Simulation summary

Task: estimate the LDA result for C8H14O4 (P1, No. 1) (at 1.5 GPa).
Answer: calculated minimum direct energy gap 4.945 eV

Q: What does r2SCAN give for NaLi2LaBi2 (P-3m1)?
A: The hole conductivity effective mass (directional harmonic mean) is 0.274 m_0, the GH is 29.93 GPa, the Hill-averaged Young's modulus is 70.73 GPa, the elastic stiffness c11 is 82.20 GPa and the elastic stiffness c12 is 15.93 GPa.

Task: estimate the r2SCAN result for GeSi7 (P-4m2).
Answer: elastic stiffness c33 162.4 GPa, elastic stiffness c44 80.92 GPa, VRH Poisson's ratio 0.209, hardness (Vickers, empirical estimate) 10.24 GPa, polycrystalline longitudinal sound velocity 8.206 km/s and polycrystalline shear wave velocity 4.976 km/s

Q: What does r2SCAN give for LiRu5Hf4 (P4/mmm, No. 123) (on the lattice of Hf4Ru5Zn)?
A: The GH is 74.03 GPa, the Hill-averaged Young's modulus is 193.1 GPa, the elastic stiffness c11 is 339.1 GPa, the elastic stiffness c12 is 100.6 GPa, the elastic stiffness c13 is 84.41 GPa and the elastic stiffness c33 is 271.8 GPa.

Q: What does PBEsol give for Au2U (P6/mmm, No. 191) (remark: not the ground state)?
A: The softest optical mode frequency at q = 0 (negative if unstable) is 68.37 cm^-1.

Task: estimate the LAK result for Sn2Te3 (P1, No. 1) (-0.5% biaxial strain in the (001) plane).
Answer: calculated bandgap energy 0.43 eV

Experiment gives NiCa2N2 (I4/mmm) a = 3.572, c = 12.194 Å (297 K, diffraction).
Q: What does HSE06 give for NiCa2N2 (I4/mmm, No. 139)?
A: The unit-cell edge length a is 3.567 angstrom, the unit-cell edge length c is 12.18 angstrom, the calculated density is 3.576 g cm⁻³, the average nearest-neighbour interatomic distance is 2.032 angstrom, the shortest center-to-vertex distance in the Ca coordination polyhedron is 2.460 angstrom and the distance from calcium to the furthest atom in its first coordination sphere is 2.526 angstrom.

Q: What does r2SCAN+rVV10 give for Nb3WS7Te (Pm, No. 6)?
A: The shortest center-to-vertex distance in the W coordination polyhedron is 2.397 angstrom and the distance from tungsten to the furthest atom in its first coordination sphere is 2.425 angstrom.